compound, space group, method, bulk modulus B [GPa], measured
double perovskite MnMgLa2O6, -, r2SCAN+U, 157, -
BaAu2F8, I422, r²SCAN, 27, -
Al7CrO10(OH)4, P21, r2SCAN+U, 206, -
WSrO4, I4_1/amd, r²SCAN, 68, "WSrO4 (scheelite, I41/a): bulk modulus = 63 GPa (powder, ADXRD in diamond-anvil cell)"
Ru4GdGe4Sb2, I-42m, r²SCAN, 150, -
CuBi2KS4, Cmcm, r2SCAN+rVV10, 50, -
ZnBaAsF, P4/nmm, r2SCAN+rVV10, 58, "bulk modulus = 56 GPa (powder, synchrotron XRD in a diamond anvil cell to 17.5 GPa)"
Li2Y3CuSn3, Amm2, r²SCAN, 61, -